AuBr8CsFe2 in C2/m / DFT-HSE06 / calculated minimum direct band gap: 2.17 eV / calculated Eg (with SOC): 2.05 eV
EuZn2PN4 in I-42m / DFT-HSE06 / calculated minimum direct band gap: 0.96 eV
Pb2MgTeO6 in Fm-3m / DFT-HSE06 / calculated minimum direct band gap: 4.22 eV / calculated Eg (with SOC): 3.82 eV / calculated smallest direct gap including spin–orbit coupling (SOC): 3.82 eV
BaSbO2F in Cmcm / DFT-HSE06 / calculated minimum direct band gap: 4.00 eV / calculated Eg (with SOC): 3.99 eV / calculated smallest direct gap including spin–orbit coupling (SOC): 3.99 eV
Cl6MnSn2 in P4_2/mnm / DFT-HSE06 / calculated minimum direct band gap: 3.55 eV / calculated Eg (with SOC): 3.41 eV
C16H12MnN8 in C2/c / r2SCAN+rVV10 / calculated minimum direct band gap: 2.21 eV
IrMg2NiO6 in P2_1/c / DFT-HSE06 / calculated minimum direct band gap: 0.77 eV
O11Ru4Sr4 in P1 / DFT-HSE06 / calculated minimum direct band gap: 0.41 eV
C14H16O3 in P2_1/m / DFT-HSE06 / calculated minimum direct band gap: 2.87 eV / calculated Eg (with SOC): 2.83 eV
S3TeTl2 in Pnma / r2SCAN+rVV10 / calculated minimum direct band gap: 1.59 eV / calculated Eg (with SOC): 1.26 eV [experiment: smallest direct gap 1.61 eV (UV/Vis/NIR absorption)]
BMoNdO6 in P2_1/c / DFT-HSE06 (remark: 4f levels left out) / calculated minimum direct band gap: 5.30 eV
KP2S6Sb in P2_1 / DFT-HSE06 / calculated minimum direct band gap: 3.17 eV / calculated Eg (with SOC): 3.09 eV / calculated smallest direct gap including spin–orbit coupling (SOC): 3.13 eV [experiment: band gap 2.9 eV (powder, 295 K, UV-vis diffuse reflectance), optical gap 2.9 eV (give or take 0.1, at room temperature, by diffuse reflectance, on a powder)]
FeC6H2O4N2·2H2O in P-1 / DFT-HSE06 / calculated minimum direct band gap: 1.21 eV
Bi2GePo4 in R-3m / DFT-HSE06 / calculated minimum direct band gap: 0.28 eV / calculated Eg (with SOC): 0.00 eV
C8H9NO4S in P-1 / DFT-HSE06 / calculated minimum direct band gap: 3.91 eV / calculated Eg (with SOC): 3.77 eV
C14H10BrNO2 in Cc / r2SCAN+rVV10 / calculated minimum direct band gap: 3.07 eV
antimony oxysulfide (Sb2OS2) in P4/nmm / DFT-HSE06 / calculated minimum direct band gap: 0.47 eV / calculated Eg (with SOC): 0.29 eV / calculated smallest direct gap including spin–orbit coupling (SOC): 0.29 eV
MgMn2O4 in Cc / DFT-HSE06 / calculated minimum direct band gap: 2.22 eV
CoLiN in Pnma / DFT-r2SCAN / calculated minimum direct band gap: 0.34 eV
Fe3O24P6Sn2Ti in R3 / DFT-HSE06 / calculated minimum direct band gap: 1.31 eV / calculated Eg (with SOC): 1.31 eV
strontium indium oxide (SrIn2O4) in Pnma / GW (G₀W₀@r2SCAN) / calculated minimum direct band gap: 3.91 eV / quasiparticle renormalization factor Z at the VBM: 0.77 / renormalisation factor Z at the conduction-band minimum: 0.83 / calculated Eg (with SOC): 3.86 eV / calculated smallest direct gap including spin–orbit coupling (SOC): 3.91 eV [experiment: band gap 3.8 eV (orthorhombic, powder, UV-vis diffuse reflectance)]
AsAuO4 in I-4 / DFT-HSE06 / calculated minimum direct band gap: 3.92 eV / calculated Eg (with SOC): 3.69 eV / calculated smallest direct gap including spin–orbit coupling (SOC): 3.85 eV
CaNa4Si2Te6 in C2 / DFT-HSE06 / calculated minimum direct band gap: 2.73 eV / calculated Eg (with SOC): 2.49 eV / calculated smallest direct gap including spin–orbit coupling (SOC): 2.61 eV
LaO11Ta3Ti in C2 / DFT-HSE06 / calculated minimum direct band gap: 4.63 eV / calculated Eg (with SOC): 4.48 eV / calculated smallest direct gap including spin–orbit coupling (SOC): 4.60 eV